Simulation summary

Calculations on a (10-11) slab of WC-type MoP with r2SCAN yield a γ_surf of 2.11 J/m².
Calculations on LaCI [C2/m, No. 12] with vdW-DF-cx yield a formation energy per atom of -0.95 eV per atom.
Calculations on SiC: 4H-SiC with 2 C and 1 O added, and 1 Si removed, structure 9005e8 with our DFT code (PBEsol) yield an E − E_initial of -5.09 eV.
With PBE, we obtain for a (102) slab of KCu4S3 [P4/mmm, No. 123] a γ_surf of 0.16 J/m².
With r2SCAN, we obtain for Ir2Ga9 [Pc, No. 7] a volumetric mass density of 9.32 g/cm^3, an energy above the convex hull of competing phases of -2 meV atom⁻¹, an atomisation energy per atom of 3.93 eV per atom and a density of states at the Fermi level of 0.21 per eV per atom.
With r2SCAN, we obtain for a (001) slab of PdPt4SnP [P4/mmm, No. 123] (terminated at a different atomic plane) a γ_surf of 1.39 J/m².
Calculations on Ge: germanium with 2 N and 1 Si added, in charge state +2, structure 513b1f with r2SCAN yield an E − E_initial of -3.99 eV.
Calculations on Cd-doped InSe (10^17.7 cm⁻³) grown at 650 °C with an anion share of 1 with HSE06 defect energies in mass action yield a log10 of the free hole concentration p in cm⁻³ of 17.04, a log10 of the compensating charge concentration in cm⁻³ of 16.19 and a supersaturation expressed as a chemical potential difference of 0.223 eV.
Calculations on a (102) slab of BaMgPt [Pnma, No. 62] with r2SCAN yield a γ_surf of 0.60 J/m².
Calculations on Cs2ZnF4 [I4/mmm, No. 139] with r2SCAN yield a calculated Eg^dir of 6.47 eV.
With r2SCAN, we obtain for Rb2Zn3S4 [Ibam, No. 72] a formation energy per atom of -1.16 eV per atom.
Calculations on Li6CaB8O16 [P2, No. 3] with r2SCAN yield an atomic volume of 7.7 Å3/atom.
Calculations on TlBO3 [Pnma, No. 62] with r2SCAN+rVV10 yield a formation energy per atom of -1.60 eV per atom.
With r2SCAN+rVV10, we obtain for Ra(OH)2 [C2, No. 5] a formation energy per atom of -1.87 eV per atom.
With VASP (HSE06 on PBE+U geometries), we obtain for the germanium–germanium center in GaN a defect level position above Ev of 1.568 eV, a luminescence photon energy of 1.37 eV and a radiative capture coefficient Cn of 1.26 10⁻¹³ cm³/s.
With r2SCAN, we obtain for BaHfCo4P4 [P4/mmm, No. 123] (remark: the magnetic order is undecided) a maximum local magnetic moment of 0.64 μB, a volume magnetization μ0M of 0.00 T, a magnitude of the spin polarization at the Fermi level of 0.0 % and a FM stabilisation energy against the most favourable competing order of -1 meV per magnetic atom.
With r2SCAN, we obtain for NiPtF6 [R-3] a volumetric mass density of 6.42 g/cm^3, an energy above the convex hull of competing phases of -86 meV atom⁻¹ and an atomisation energy per atom of 3.78 eV per atom. In the lab, NiPtF6 (R-3) shows a density of 6.35 g/cm³ (LiSbF6 type, powder).
With PBE, we obtain for AlB2-type YB2 [P6/mmm] an atomic volume of 12.1 Å3/atom. When it is measured, the volume is 12.12 Å³/atom (diffraction).
With r2SCAN, we obtain for interstitial H in HfMoB4 [Immm] a binding energy (BE) of one additional H atom of -2.17 eV, a change in cell volume induced by one extra hydrogen atom of 3.1 Å^3 and a M_tot(host cell + one H atom) − M_tot(host cell) of 0.00 μB.
Calculations on interstitial H (H_i) in Ac2Pt [Fd-3m, No. 227] with r2SCAN yield a binding energy (BE) of one additional H atom of 0.98 eV, a change in cell volume induced by one extra hydrogen atom of -8.9 Å^3 and a M_tot(host cell + one H atom) − M_tot(host cell) of 0.63 μB.
With r2SCAN, we obtain for the (101) surface of DyIrSi [Pnma] a γ_surf of 1.33 J/m².
With RPBE, we obtain for Pt/Ru(0001) at 260 °C and 10000 Pa (remark: counted from water less hydrogen) an energy of oxygen in the adsorbed state of 2.26 eV.
Calculations on Ba2Pd2Cd [Immm] with r2SCAN yield an atomic volume of 28.1 Å3/atom.
With r2SCAN, we obtain for Ti5Ge3 [P63/mcm] a volumetric mass density of 5.92 g/cm^3, an energy above the convex hull of competing phases of -44 meV atom⁻¹, an atomisation energy per atom of 5.13 eV per atom and a density of states at the Fermi level of 0.55 per eV per atom.